GaAl(BO3)2 (#148) by r2SCAN => total magnetic moment per atom 0.00 Bohr magnetons per atom
KH (#63) by r2SCAN => total magnetic moment per atom 0.00 Bohr magnetons per atom
BiB3O6 (C2221) by HSE06 => ΔH_f -2.18 eV atom⁻¹
Cu2AuVSe4 (#111) by r2SCAN => calculated density 6.13 g cm⁻³, decomposition energy ΔE_d (compound minus competing phases) 32 meV atom⁻¹, cohesive energy per atom 3.73 eV atom⁻¹
NaVO3 (#161) by HSE06 => calculated energy band gap 3.48 eV; vs observed: NaVO3 (C2/c): band gap = 3.1 eV (powder, 295 K, diffuse reflectance)
CrTaO4 (#86) by r2SCAN+U => ΔH_f -2.78 eV atom⁻¹
Ba3Sc2O6 (#139) by r2SCAN => bulk modulus 102 GPa
SrAuHg4 (#174) by r2SCAN => calculated density 11.86 g cm⁻³, decomposition energy ΔE_d (compound minus competing phases) 52 meV atom⁻¹, cohesive energy per atom 1.50 eV atom⁻¹, density of states at the Fermi energy 0.50 per eV per atom
LaY5Te4 (#166) by r2SCAN+rVV10 => ΔH_f -1.18 eV atom⁻¹
Zr2AsTe (#194), spin-orbit: if heavy by the Boltzmann equation for a metal (r2SCAN, scaled by Ziman's formula, with PBEsol's spin-orbit correction) => phonon contribution to the resistivity at 77 K from Ziman's formula with the r2SCAN functional and any spin-orbit coupling (SOC) correction 7.60 μΩ·cm
ZrSnTe3 (#70) by HSE06 => total magnetic moment per atom 0.00 Bohr magnetons per atom
ScW3C (P4/mmm) by r2SCAN => ΔH_f -0.21 eV atom⁻¹